GLLB-SC run on Ga8PAs6Sb (Pmm2), +2% biaxial strain in the (001) plane finished: hole effective mass (harmonic mean over directions) = 0.078 m₀
TPSS run on PbIn2ZrO6 (R32) finished: hole effective mass (harmonic mean over directions) = 1.981 m₀
PBE run on Mg2SnTiO6 (Pmm2) (remark: doubtful) finished: hole effective mass (harmonic mean over directions) = 1.744 m₀
r2SCAN run on Y3Al4N7 (C2/m, no. 12) finished: hole effective mass (harmonic mean over directions) = 0.618 m₀
PBEsol run on Ga4AlP4As (Imm2, no. 44), under biaxial strain of -1.6% in the (001) plane finished: hole effective mass (harmonic mean over directions) = 0.214 m₀, energy relative to the unstrained structure = 4.730 meV per atom, average in-plane stress (tensile positive) = -2.245 GPa
GLLB-SC run on SnGeBi4Te8, atomically thin sheet, uniaxial strain of +3% in the sheet plane, transverse to the shortest primitive vector finished: hole effective mass (harmonic mean over directions) = 0.399 m₀
r2SCAN run on In2GaAlS6 (P-6m2, no. 187), under 0.5 GPa (remark: doubtful) finished: hole effective mass (harmonic mean over directions) = 0.509 m₀
PBE run on LiMg6GaO8 (P4/mmm, no. 123), ε = +2% along [110], all other strain components zero (remark: doubtful) finished: hole effective mass (harmonic mean over directions) = 1.450 m₀
PBE+D3(BJ) run on AlTaCl8 (P2) (remark: doubtful) finished: hole effective mass (harmonic mean over directions) = 4.871 m₀
mBJ run on chalcopyrite ZnSiAs2 (I-42d, no. 122) finished: hole effective mass (harmonic mean over directions) = 0.240 m₀
LDA run on MgPbO2 (P4mm, no. 99), keeping the MgSnO2 lattice finished: hole effective mass (harmonic mean over directions) = 1.023 m₀
optB88-vdW run on anatase-type SnO2 (remark: doubtful) finished: hole effective mass (harmonic mean over directions) = 4.707 m₀
revPBE run on InAl2N3 (Cc), -2.25% biaxial strain in the (001) plane finished: hole effective mass (harmonic mean over directions) = 0.812 m₀
LDA run on InGaSSe (P-6m2, no. 187) finished: hole effective mass (harmonic mean over directions) = 0.368 m₀
vdW-DF-C09 run on MgZn3O4 (P3m1) finished: hole effective mass (harmonic mean over directions) = 0.808 m₀
vdW-DF run on Sr2LaRuO6 (R-3, no. 148), under biaxial strain of +1.5% in the (11-20) plane (remark: doubtful) finished: hole effective mass (harmonic mean over directions) = 3.363 m₀
PBEsol run on Ta2O5 (Pmmn, no. 59), under biaxial strain of +2.25% in the (001) plane finished: hole effective mass (harmonic mean over directions) = 2.249 m₀, energy relative to the unstrained structure = 23.12 meV per atom, average in-plane stress (tensile positive) = 11.69 GPa
RPBE run on GaPSe4 (I-4, no. 82) (remark: doubtful) finished: hole effective mass (harmonic mean over directions) = 1.029 m₀
rev-vdW-DF2 run on Sn5O6 (P21/c), +2.4% uniaxial strain along [001] finished: hole effective mass (harmonic mean over directions) = 0.807 m₀, energy relative to the unstrained structure = 1.876 meV per atom, tension-positive uniaxial stress = 1.527 GPa
PBE run on LaYGeI2, sheet, +0.75% biaxial strain in its plane finished: hole effective mass (harmonic mean over directions) = 0.503 m₀, energy relative to the unstrained structure = 0.793 meV per atom, mean in-plane 2D stress (positive = tensile) = 0.569 N/m
PBE run on Ga2LuAlO6 (R3, no. 146) finished: hole effective mass (harmonic mean over directions) = 2.134 m₀
PBE run on AlN (P63/mmc), -0.75% uniaxial strain along [11-20] finished: hole effective mass (harmonic mean over directions) = 0.660 m₀, energy relative to the unstrained structure = 0.836 meV per atom, tension-positive uniaxial stress = -4.012 GPa
PBEsol+SOC run on BaBi2Te4, atomically thin sheet finished: hole effective mass (harmonic mean over directions) = 0.535 m₀
BLYP+D3(BJ) run on Ga2SeS (P6_3mc, no. 186), (0001)-plane biaxial strain: -1.5%, cell clamped out of plane finished: hole effective mass (harmonic mean over directions) = 0.262 m₀, energy relative to the unstrained structure = 3.924 meV per atom, average in-plane stress (tensile positive) = -2.003 GPa
PBEsol run on YGa5N6 (Cm, no. 8) finished: hole effective mass (harmonic mean over directions) = 1.415 m₀
SCAN run on CaSrSn2O6 (P4/mmm, no. 123) (remark: doubtful) finished: hole effective mass (harmonic mean over directions) = 1.032 m₀
WC run on wurtzite ZnS (P6_3mc, no. 186) finished: hole effective mass (harmonic mean over directions) = 0.436 m₀; vs lab value: hole mass 1.4 m_e (along c, top)
PBEsol run on BaPbSn2O6 (P4/mmm) (remark: doubtful) finished: hole effective mass (harmonic mean over directions) = 1.484 m₀
LDA run on TlGeI3 (R3m), +1.6% uniaxial strain along [0001], other dimensions held finished: hole effective mass (harmonic mean over directions) = 0.286 m₀
mBJ run on Ca2TiZrO6 (P4/mmm, no. 123), under 4 GPa (remark: doubtful) finished: hole effective mass (harmonic mean over directions) = 1.536 m₀
PBEsol run on BaPbS2 (R-3m, no. 166), -3% uniaxial strain parallel to [11-20] (remark: doubtful) finished: hole effective mass (harmonic mean over directions) = 0.346 m₀
LAK run on BaSrSnTiO6 (Pmmm, no. 47) finished: hole effective mass (harmonic mean over directions) = 1.224 m₀